DFT results

Task: estimate the rev-vdW-DF2 result for NbMoSe₄ (P-6m2).
Answer: mean atomic volume 21.0 Å³/atom

Q: What does r2SCAN give for TlZnGaO4 (R3m)?
A: The mean atomic volume is 12.2 Å³/atom.

Task: estimate the r2SCAN+rVV10 result for MgBeSn₂Sb₄ (I-4).
Answer: mean atomic volume 30.9 Å³/atom

Q: What does HSE06+D3 give for Al₂S₃ (P-3m1)?
A: The mean atomic volume is 17.6 Å³/atom.

Q: What does r2SCAN give for BaIr2Ga2 (Fddd)?
A: The mean atomic volume is 21.6 Å³/atom.

Task: estimate the r2SCAN result for ordered Cd₀.₇₅Zn₀.₂₅O (Pmn2₁).
Answer: mean atomic volume 15.0 Å³/atom

Q: What does HSE06 give for Ba2CuO2Br (R-3m)?
A: The mean atomic volume is 26.1 Å³/atom.
When it is measured, the volume is 25.94 Å³/atom (diffraction).

Task: estimate the r2SCAN result for rhombohedral GdCr₃(BO₃)₄.
Answer: mean atomic volume 9.7 Å³/atom